{"formula": "body-centered cubic Nb", "xc": "r2SCAN", "average volume per atom [Å³ per atom]": 18.0, "measured": "volume 17.98 Å³/atom (diffraction)"}
{"formula": "Nb1 O4 Y1", "sg": "P2_1/c", "xc": "SevenNet-l3i5 (machine-learned potential)", "remark": "without LO-TO splitting", "highest optical phonon frequency at Γ [cm⁻¹]": 776, "measured": "Nb1 O4 Y1 (M fergusonite (monoclinic), C2/c): highest zone-centre phonon 815 cm⁻¹ (powder, Raman-active modes only, Raman spectroscopy)"}